First-principles data

formula & symmetry & system & theory & result & measured \\
\hline
PZT 50/50 & R3m & - & SevenNet-0 (machine-learned potential) & volume 14.0 Å³/atom & - \\
ZnCd2WN4 & Pc & +1.5% biaxial strain in the (001) plane & GLLB-SC & mean electron mass 0.68 m_e & - \\
D022 vanadium trialuminide & I4/mmm & - & PET-OMat-S (machine-learned potential) & volume 14.7 Å³/atom & - \\
Al$_3$CuNi$_3$Pt & P4mm & - & PET-OMat-S (machine-learned potential) & energy of formation -0.58 eV/atom & - \\
SnPtS4 & P2/m & -2% biaxial strain in the (100) plane & PBE+D3(BJ) & volume 19.8 Å³/atom & - \\
Fe$_3$K$_2$Rb$_3$O$_6$ & I$\bar{4}$2d & - & PBE+U & net moment 0.21 μB/atom & - \\
Si$_2$GeSn & Pmma & +1.6% uniaxial deformation along [100] & SCAN & density of states within about 0.2 eV of the Fermi level 0.079 states/eV per atom & - \\
VZn$_3$N$_3$ & P6$_3$/mmc & - & GGA-PBEsol & mean electron mass 0.14 m_e & - \\
AlCuCl$_2$Br$_2$ & Cm & +1% uniaxial deformation along [010] & PBE+D3(BJ) & lattice constant a 12.03 Å; lattice constant b 3.612 Å; lattice constant c 6.534 Å; density 3.806 g/cm³; mean distance to the nearest neighbour 2.390 Å; shortest distance from Cl to its first shell of neighbours 2.258 Å & - \\
TaZr$_2$TiSi$_4$ & Pmmm & - & PET-OMAD-S (machine-learned potential) & lowest optical phonon at the zone centre (negative if imaginary) -56.62 cm⁻¹ & - \\
TiSi$_3$O$_8$ & Cmmm & (100) biaxial strain, ε$_∥$ = -2.4%, ε$_⊥$ = 0 & LDA & mean electron mass 1.62 m_e & - \\
fcc cobalt & - & - & GGA-PBEsol & density of states within about 0.2 eV of the Fermi level 1.116 states/eV per atom; mean Fermi velocity 3.885 10⁵ m/s; spin polarisation near the Fermi level -73.31 %; shear modulus (Hill average) 120.0 GPa; Young's modulus (Hill average) 309.2 GPa; elastic constant C11 339.8 GPa & Young's modulus = 199.7 GPa (β (fcc), 298 K), C11 = 225 GPa (298 K); Co (P63/mmc): shear modulus = 78.5 GPa (298 K) \\